Formula  Symmetry  experimental value  Method  Elastic constant C33 [GPa]  Elastic constant C44 [GPa]  Elastic constant C66 [GPa]
Ru₄LaP₁₂  Im3̄  -  revPBE  282  101  101
Sn₄Ni₃  C2/m  -  BLYP  116  44.5  36.2
half-Heusler FeNbSb  -  -  r²SCAN+D4  348  73.4  73.4
cubic diamond (C)  -  C44 576 GPa (cubic, single crystal)  r2SCAN  1116  590  590
Ti₄AlN₃  P6₃/mmc  -  rVV10  362  156  147
hcp Tc  -  -  LDA  621  146  148
KAl3(SO4)2(OH)6  R-3m  -  r²SCAN+rVV10  79.4  51.1  74.4
PtAs2  Pa-3  -  r2SCAN  335  81.0  81.0
rock-salt NbC  Fm3̄m  C44 150 GPa (rock salt, single crystal)  r²SCAN+D4  691  184  184
antifluorite Be₂B  -  -  PBE0  244  130  130
CdSiP₂ chalcopyrite  -  -  SCAN  115  59.4  56.1
ZnSe  -  C44 40.6 GPa (295 K, ultrasonic pulse echo)  B3LYP  81.1  39.4  39.4